Computed values

1. Au-Pd compound AuPd2 (P-3m1): PET-OMAD-S (machine-learned potential) (remark: without LO-TO splitting) highest-frequency Γ mode without LO–TO splitting 196 cm⁻¹
2. 1T-nickel ditelluride (P-3m1), -3% uniaxial strain along [0001]: DFT-LDA (remark: without LO-TO splitting) highest-frequency Γ mode without LO–TO splitting 227 cm⁻¹
3. Al3NP2 (P3m1): MACE-MPA-0 (machine-learned potential) (remark: without LO-TO splitting) highest-frequency Γ mode without LO–TO splitting 639 cm⁻¹
4. HfZrS2Se2 (P-3m1), +2% biaxial strain in the (0001) plane, other dimensions held: PET-OMAD-S+D3(BJ) (machine-learned potential) (remark: without LO-TO splitting) highest-frequency Γ mode without LO–TO splitting 306 cm⁻¹
5. Rb2Cu2SeTe (P4mm): GGA-PBEsol (remark: without LO-TO splitting) highest-frequency Γ mode without LO–TO splitting 147 cm⁻¹
6. lithium zinc phosphide (F-43m): vdW-DF-C09 (remark: without LO-TO splitting) highest-frequency Γ mode without LO–TO splitting 383 cm⁻¹ [experiment: highest zone-centre phonon = 363 cm⁻¹ (Raman scattering)]
7. L12 PdPt3: RPBE (remark: without LO-TO splitting) highest-frequency Γ mode without LO–TO splitting 198 cm⁻¹
8. Cu-Ir compound CuIr (P-6m2): PET-OMAD-S (machine-learned potential) (remark: without LO-TO splitting) highest-frequency Γ mode without LO–TO splitting 246 cm⁻¹
9. HgZn3S4 (Pm), +1% biaxial strain in the (010) plane: Stillinger-Weber (force field) (remark: without LO-TO splitting) highest-frequency Γ mode without LO–TO splitting 458 cm⁻¹
10. CoPt3Ge2Si2 (Pm): MACE-MPA-0 (machine-learned potential) (remark: without LO-TO splitting) highest-frequency Γ mode without LO–TO splitting 345 cm⁻¹
11. 3C-SiC (F-43m), -0.5% biaxial strain in the (111) plane: GFN1-xTB (tight binding) (remark: without LO-TO splitting) highest-frequency Γ mode without LO–TO splitting 698 cm⁻¹ [experiment: unstrained SiC (3C (zinc blende), F-43m): highest zone-centre phonon = 797.5 cm⁻¹ (292 K, FTIR reflectance)]
12. potassium lanthanum tin oxide (KLaSn2O6) (P4/mmm): SevenNet-l3i5 (machine-learned potential) (remark: without LO-TO splitting) highest-frequency Γ mode without LO–TO splitting 686 cm⁻¹
13. titanium tin oxide (TiSnO4) (Cmmm): SevenNet-l3i5 (machine-learned potential) (remark: without LO-TO splitting) highest-frequency Γ mode without LO–TO splitting 725 cm⁻¹
14. LaReSbBi (I4/mmm): GGA-PBE (remark: without LO-TO splitting) highest-frequency Γ mode without LO–TO splitting 162 cm⁻¹
15. strontium zirconate (R3m): rigid-ion Morse (force field) (remark: doubtful; without LO-TO splitting) highest-frequency Γ mode without LO–TO splitting 872 cm⁻¹
16. yttrium orthoaluminate (I4/mcm): MACE-MPA-0 (machine-learned potential) (remark: without LO-TO splitting) highest-frequency Γ mode without LO–TO splitting 772 cm⁻¹
17. ordered Cd0.25Hg0.75Se (P-43m), -1.5% biaxial strain in the (001) plane: GGA-PBEsol (remark: without LO-TO splitting) highest-frequency Γ mode without LO–TO splitting 183 cm⁻¹
18. tetradymite-type Sb2SeTe2, +1.6% biaxial strain in the (0001) plane: rev-vdW-DF2 (remark: without LO-TO splitting) highest-frequency Γ mode without LO–TO splitting 168 cm⁻¹ [experiment: unstrained Sb2SeTe2 (rhombohedral tetradymite-type, R-3m): highest zone-centre phonon = 168 cm⁻¹ (300 K, polarised micro-Raman)]
19. ordered HgS0.5Se0.5 (R-3m): PET-OMat-S (machine-learned potential) (remark: without LO-TO splitting) highest-frequency Γ mode without LO–TO splitting 161 cm⁻¹
20. Pd-Ag compound PdAg7 (Pmm2): MACE-MPA-0 (machine-learned potential) (remark: without LO-TO splitting) highest-frequency Γ mode without LO–TO splitting 154 cm⁻¹
21. CoAuSn2 (P-3m1): MACE-MPA-0 (machine-learned potential) (remark: without LO-TO splitting) highest-frequency Γ mode without LO–TO splitting 197 cm⁻¹
22. delta′-niobium nitride: GGA-PBEsol (remark: without LO-TO splitting) highest-frequency Γ mode without LO–TO splitting 567 cm⁻¹
23. lead tin titanium oxide (Pb2SnTiO6) (Pmm2): GGA-PBEsol (remark: without LO-TO splitting) highest-frequency Γ mode without LO–TO splitting 719 cm⁻¹
24. sodium potassium cobalt fluoride (NaKCoF4) (I4mm): PET-OMat-S (machine-learned potential) (remark: without LO-TO splitting) highest-frequency Γ mode without LO–TO splitting 434 cm⁻¹
25. GeSi5 (P3m1): GFN1-xTB (tight binding) (remark: without LO-TO splitting) highest-frequency Γ mode without LO–TO splitting 442 cm⁻¹
26. ScB2N3 (R-3c): rev-vdW-DF2 (remark: without LO-TO splitting) highest-frequency Γ mode without LO–TO splitting 1174 cm⁻¹
27. CoNi2Al (R-3m): PET-OMat-S (machine-learned potential) (remark: without LO-TO splitting) highest-frequency Γ mode without LO–TO splitting 351 cm⁻¹
28. zinc-blende ZnS (F-43m), +4.5% shear strain between [110] and [001]: MACE-MPA-0 (machine-learned potential) (remark: without LO-TO splitting) highest-frequency Γ mode without LO–TO splitting 258 cm⁻¹ [experiment: unstrained ZnS (F-43m): highest zone-centre phonon = 276.9 cm⁻¹ (inelastic neutron scattering at room temperature)]
29. Al3B3N5P (Cm): PET-MAD-S 1.6 (machine-learned potential) (remark: without LO-TO splitting) highest-frequency Γ mode without LO–TO splitting 1227 cm⁻¹
30. α-gallium nitride, -1.5% biaxial strain in the (11-20) plane: GFN1-xTB (tight binding) (remark: without LO-TO splitting) highest-frequency Γ mode without LO–TO splitting 481 cm⁻¹ [experiment: unstrained GaN (P63mc): highest zone-centre phonon = 692 cm⁻¹ (300 K, inelastic x-ray scattering)]
31. CuPt-ordered InP0.5As0.5, -1% biaxial strain in the (0001) plane: MACE-MPA-0 (machine-learned potential) (remark: without LO-TO splitting) highest-frequency Γ mode without LO–TO splitting 293 cm⁻¹
32. ordered Sn0.25Si0.75O2 (P3): SevenNet-0+D3(BJ) (machine-learned potential) (remark: without LO-TO splitting) highest-frequency Γ mode without LO–TO splitting 1189 cm⁻¹